{"compound": "AuLaO2", "space_group": "R-3m, no. 166", "system": "cell parameters taken from AgLaO2", "method": "DSH", "calculated direct band gap [eV]": 5.237}
{"compound": "AgCuGa2Se4", "space_group": "I-42m, no. 121", "system": "cell parameters taken from AgCuAl2Se4", "method": "HISS+SOC", "calculated direct band gap [eV]": 1.258}
{"compound": "MgZn5S5Se", "space_group": "P3m1, no. 156", "method": "hybrid DFT (HSE06)", "calculated direct band gap [eV]": 2.828}
{"compound": "Li2Be2PSb", "space_group": "P4mm", "method": "DFT (LDA)", "calculated direct band gap [eV]": 0.875}
{"compound": "ordered Sc0.25Ga0.5Al0.25N", "space_group": "Pmm2, no. 25", "system": "uniaxial strain ε = +2% along [100]", "method": "DFT (PBEsol)", "calculated direct band gap [eV]": 2.756}
{"compound": "ordered Cs0.5K0.5BeBr3", "space_group": "Cm, no. 8", "system": "(100) in-plane biaxial strain of -0.75%", "method": "PBEsol+D3(BJ)", "calculated direct band gap [eV]": 4.670}
{"compound": "In4AsP3", "space_group": "Cm", "system": "on the lattice of In4SbP3", "method": "hybrid DFT (HSE06)", "calculated direct band gap [eV]": 0.813}
{"compound": "Al4GeO8", "space_group": "C2/m, no. 12", "system": "uniaxial strain ε = -2% along [100]", "method": "hybrid DFT (HSE06)", "calculated direct band gap [eV]": 6.039}
{"compound": "ordered Sn0.5Si0.5O2", "space_group": "I-4, no. 82", "system": "(001) in-plane biaxial strain of +1.5%", "method": "PBEsol+D3(BJ)", "calculated direct band gap [eV]": 3.773}
{"compound": "AlB5P5As", "space_group": "Pm, no. 6", "method": "r2SCAN+SOC", "remark": "doubtful: the gap is so narrow that the bands may be crossed or inverted", "calculated direct band gap [eV]": 0.264}
{"compound": "NaRbSe", "space_group": "P4/nmm", "method": "DD-r2SCANH", "calculated direct band gap [eV]": 3.152}
{"compound": "BN", "space_group": "F-43m, no. 216", "method": "hybrid DFT (HSE06)", "calculated direct band gap [eV]": 10.58, "experiment": "BN (hexagonal (layered), P63/mmc): smallest direct gap 6.42 eV (film, 300 K, photocurrent excitation spectroscopy)"}